optB88-vdW predicts that Ge₂SSe (space group Pm) has a theoretical lowest direct bandgap of 1.015 eV. As measured, Ge2SSe (alloy, Pnma) has a smallest direct gap of 1.38 eV (polarised absorption and photoreflectance).

HSE06@PBE gives La3NbO7 (space group Cmcm) (-1.2% uniaxial strain along [100]) a theoretical lowest direct bandgap of 4.872 eV.

GW (G0W0@PBE) gives cubic perovskite TiBaO₃ (-2% isotropic strain within the (111) plane) a theoretical lowest direct bandgap of 3.091 eV. Experiment gives unstrained TiBaO3 (Pm-3m) a band gap of 3.41 eV (thermal gap from high-temperature equilibrium conductivity (above 600 C), conductivity minimum vs PO2).

HSE06 predicts that a sheet of GeSSe has a theoretical lowest direct bandgap of 1.400 eV.